Simulation summary

## orthorhombic SrMoO3, under biaxial strain of -0.8% in the (001) plane
r²SCAN results
strain normal to the (001) plane: 0.760 %

## cubic vanadium chromium manganese germanide (VCrMnGe) (space group F-43m)
PET-OMat-S (machine-learned potential) results
formation energy: -0.20 eV per atom

## tetragonal Ta-Pd-Cu compound Ta4PdCu (space group P4/mmm)
r²SCAN results
volume: 16.4 Å³ per atom

## tetragonal Mg-V-Ir-Ga compound MgVIr4Ga2 (space group P4/mmm)
PBEsol results
formation energy: -0.45 eV per atom

## tetragonal barium strontium cobalt phosphide (BaSrCo4P8) (space group P4/mmm), under biaxial strain of +1% in the (001) plane
r²SCAN results
remark: doubtful
energy relative to the unstrained cell: 2.099 meV/atom

## TaNbCo4 (space group P-6m2)
r²SCAN results
magnetic moment: 1.21 μB per atom

## triclinic ReTe2Cl12 (space group P-1), +1.2% strain applied along the [001] axis
r²SCAN+rVV10 results
magnetic moment: 0.20 μB per atom

## Fe2NiZnC (space group P4/mmm), on the lattice of Fe2NiZnN
PBEsol results
density of states within about 0.2 eV of the Fermi level: 0.811 states/eV per atom
spin polarisation near the Fermi level: -31.48 %
shear modulus (Hill average): 95.10 GPa
Young's modulus (Hill average): 248.5 GPa
elastic constant C11: 433.5 GPa
elastic constant C12: 147.2 GPa

## Pb7Bi2 (space group P-31m), -1.6% biaxial strain in the (0001) plane
r²SCAN results
density: 11.17 g/cm³
strain normal to the (0001) plane: 1.512 %

## orthorhombic ordered Cd0.2Zn0.8O (space group Immm), +4.5% strain applied along the [010] axis
PBEsol results
energy relative to the unstrained cell: 7.507 meV/atom
uniaxial stress, positive in tension: 4.953 GPa

## monoclinic PbBi2Te2Se2 (space group P2/m), +1.5% strain applied along the [100] axis
HSE06 results
theoretical band gap: 0.83 eV

## tetragonal copper gold aluminum selenide (CuAuAl2Se4) (space group I-4)
r²SCAN results
theoretical smallest direct gap: 1.062 eV

## hexagonal lutetium indium gallium nitride (Lu4InGaN2) (space group P-6m2)
PBEsol results
lowest optical phonon at the zone centre (negative if imaginary): 42.97 cm⁻¹

## orthorhombic Zr-Al compound Zr2Al3 (space group Fdd2), under biaxial strain of -3% in the (001) plane
MS-B86bl results
theoretical band gap: 0.00 eV

## alpha-Ta2C (space group P-3m1)
SevenNet-l3i5 (machine-learned potential) results
bulk modulus: 257 GPa

## BiNbO4 (space group P-1), -1% biaxial strain in the (010) plane
HSE06 results
theoretical smallest direct gap: 3.692 eV
experimental value: BiNbO4 (P-1): optical gap = 3.36 eV (at an unstated temperature, by diffuse reflectance, on a polycrystal)

## monoclinic iron cobalt germanide (Fe2Co3Ge) (space group C2/m)
PET-OMat-S (machine-learned potential) results
volume: 11.6 Å³ per atom

## cubic Pd-Ag compound Pd7Ag (space group Fm-3m)
HSE06 results
volume: 15.2 Å³ per atom

## rhombohedral ordered Hg0.2Zn0.8Te (space group R3m), +2% strain applied along the [0001] axis
r²SCAN results
hole mass (harmonic mean over directions): 0.236 m_e
energy relative to the unstrained cell: 2.744 meV/atom
uniaxial stress, positive in tension: 1.506 GPa

## tetragonal ordered Al0.8Ga0.2Sb (space group I-4)
vdW-DF3-opt1 results
hole mass (harmonic mean over directions): 0.136 m_e

## Sn4CSi3 (space group Amm2)
TPSS results
remark: doubtful: it includes the strain energy of another functional's geometry
formation energy: 0.38 eV per atom

## HfPtS3Te (space group P3m1)
LDA results
remark: doubtful: it includes the strain energy of another functional's geometry
formation energy: -1.01 eV per atom

## Na2Ta2Se3S (space group P3m1), +2% biaxial strain in the (0001) plane, other dimensions held
HSE06 results
theoretical band gap: 0.88 eV

## trigonal SrAlGeH (space group P3m1), under biaxial strain of +2% in the (10-10) plane
HSE06@PBE results
theoretical band gap: 1.05 eV

## rhombohedral MgMn6Se5Te2 (space group R3m), using the MgZn6Se5Te2 cell parameters
PBEsol results
magnetic moment: 2.03 μB per atom

## monoclinic Ca2Cu2Cr2TeS5 (space group Pm)
WC results
magnetic moment: 0.50 μB per atom

## trigonal Au-In-Sn compound Au5In2Sn2 (space group P-3m1), P = 0.5 GPa
SG4 results
theoretical band gap: 0.00 eV

## Sc5In3 (space group Cmmm)
LDA results
density of states within about 0.2 eV of the Fermi level: 1.352 states/eV per atom

## orthorhombic cesium thallium fluoride (CsTlF2) (space group Amm2)
optB88-vdW results
remark: doubtful: it relaxed to a cell whose proportions differ from the given one's by over 8%
electron effective mass: 0.49 electron masses

## orthorhombic Ta-Mo-Pt compound TaMoPt8 (space group Cmmm)
SCAN results
remark: doubtful: the average over energy may be far from the value at the Fermi level itself, and can even change the other way
density of states within about 0.2 eV of the Fermi level: 0.982 states/eV per atom

## monoclinic barium bismuth phosphide (Ba3Bi2P4) (space group C2/c)
r²SCAN results
remark: doubtful: it includes the strain energy of another functional's geometry
formation energy: -0.73 eV per atom

## orthorhombic La-Co-Sn compound La3Co2Sn7 (space group Cmmm)
WC results
density of states within about 0.4 eV of the Fermi level: 0.619 states/eV per atom